Calculated properties

Formula & Symmetry & System & Method & Remark & Result & measured \\
\hline
Mo5PtAl2 & P-4m2 & - & DFT (PBEsol) & - & electrical resistivity at 300 K 80.7 μΩ cm & - \\
Pt$_2$S$_3$Te & P3m1 & -1.5% biaxial strain in the (0001) plane & rVV10 & - & lowest zone-centre optic mode frequency (negative when imaginary) 32.53 1/cm & - \\
LaCuTe$_2$ & Pmma & - & r2SCAN meta-GGA & - & volume 33.4 A^3/atom & - \\
Hf$_2$C & R$\bar{3}$m & - & PET-OMAD-S (machine-learned potential) & - & volume 16.2 A^3/atom & - \\
Sn$_5$SSe$_4$ & C2/m & - & DFT-LDA & - & volume 25.1 A^3/atom & - \\
TeAsBr & P3m1 & - & DFT-LDA & - & elastic stiffness constant C$_{13}$ 19.86 GPa; elastic stiffness constant C$_{33}$ 41.74 GPa; elastic stiffness constant C$_{44}$ 18.28 GPa; ν$_H$ 0.249 & - \\
ZnCdAt4 & P2221 & +1.8% shear strain between [010] and [001] & HSE06 hybrid DFT & - & average nearest-neighbor distance 2.788 Å; shortest Cd–X distance (X in the first shell) 2.898 Å; longest Cd bond length in the first coordination shell 2.906 Å & - \\
TeSe3O8 & Ama2 & -3% uniaxial strain along [010] & DSH & - & calculated E$_g$^dir 6.044 eV & - \\
CuO & F$\bar{4}$3m & +2.4% uniaxial strain along [110] & PBEsol+DMFT & - & calculated energy band gap 2.90 eV & - \\
Sc$_2$SeTe & R$\bar{3}$m & - & DFT (PBEsol) & without LO-TO splitting & top zone-centre optical mode 257 1/cm & - \\
HfCu$_4$Au & F$\bar{4}$3m & on the lattice of HfNi4Au & vdW-DF-C09 & - & calculated energy band gap 0.00 eV & - \\
Ti2InN & P63/mmc & - & AM05 & - & formation energy -1.29 eV/atom & - \\
LaSnC & P4/nmm & - & MS2 & - & formation energy 0.30 eV/atom & - \\
ZnO & P3m1 & +1.2% biaxial strain in the (0001) plane & HSE06 hybrid DFT & - & calculated E$_g$^dir 2.400 eV; strain energy 2.680 meV/atom; mean biaxial stress (tension positive) 2.983 GPa & unstrained ZnO (P63mc): band gap = 3.2 eV (300 K) \\
Sc$_4$InN$_5$ & I4/m & - & PET-OMAD-S (machine-learned potential) & - & B$_0$ 197 GPa & - \\
TaNbPt & Fmmm & - & DFT-LDA & - & average DOS within approximately ±0.2 eV of the Fermi level 0.873 states/eV per atom & - \\
WNbCN & Pmma & - & r2SCAN meta-GGA & - & electrical resistivity at 300 K 17.3 μΩ cm & - \\
InLaTe$_2$ & R3m & - & DFT (PBEsol) & - & B$_0$ 30 GPa & - \\
CsK4ClI4 & Immm & - & HSE06 hybrid DFT & - & mean bond length at the K site for 6-fold coordination 3.544 Å & - \\
TaNb3V4Al4 & Pmm2 & +0.5% biaxial strain in the (001) plane & DFT (PBEsol) & - & lowest zone-centre optic mode frequency (negative when imaginary) 82.50 1/cm & - \\
RbZn$_2$BO$_3$Cl$_2$ & R32 & at 3 GPa & HSE06 hybrid DFT & - & calculated energy band gap 5.80 eV & RbZn2BO3Cl2 (R32) at ambient pressure: optical gap = 6.26 eV (UV absorption) \\
CaHN & Pnma & on the lattice of SrHN & DFT (PBEsol) & without LO-TO splitting & top zone-centre optical mode 3213 1/cm & - \\
MgCuZn & Pm & - & PET-MAD-S 1.6 (machine-learned potential) & doubtful; without LO-TO splitting & top zone-centre optical mode 307 1/cm & - \\
rock-salt VN & Fm-3m & - & PBEsol+SOC & - & average DOS within approximately ±0.4 eV of the Fermi level 0.830 states/eV per atom & - \\
WTaSi2 & P-6m2 & - & DFT (PBEsol) & - & formation energy -0.24 eV/atom & - \\
YScTe & P4/nmm & - & DFT (PBEsol) & - & formation energy -0.97 eV/atom & - \\
B$_4$P$_2$AsSb & P$\bar{4}$m2 & - & DFT (PBEsol) & doubtful & ε(0) 10.7 & - \\
ZrWNb$_2$ & Fm$\bar{3}$m & - & HSE06 hybrid DFT & - & average DOS within approximately ±0.2 eV of the Fermi level 1.151 states/eV per atom; average Fermi velocity 5.516 10⁵ m/s & - \\
RhPdNi$_2$Ge$_2$ & P4mm & - & HSE03 & - & average DOS within approximately ±0.2 eV of the Fermi level 0.285 states/eV per atom & - \\
Hf$_2$SnS$_4$Se$_2$ & P$\bar{3}$m1 & +3.6% shear strain between [0001] and [1-100] & HSE06+D3 & - & average nearest-neighbor distance 2.585 Å; shortest Hf–X distance (X in the first shell) 2.546 Å; longest Hf bond length in the first coordination shell 2.549 Å & - \\
ZrTiO4 & C2 & -3% biaxial strain in the (001) plane & DFT (PBEsol) & - & lowest zone-centre optic mode frequency (negative when imaginary) 61.93 1/cm & - \\
CaTaIr2Al & I-4m2 & - & HSE12s & - & average DOS within approximately ±0.2 eV of the Fermi level 0.486 states/eV per atom; Voigt–Reuss–Hill shear modulus 43.13 GPa; Hill Young's modulus E$_H$ 118.0 GPa; elastic stiffness constant C$_{11}$ 190.9 GPa; elastic stiffness constant C$_{12}$ 123.4 GPa; elastic stiffness constant C$_{13}$ 118.9 GPa & - \\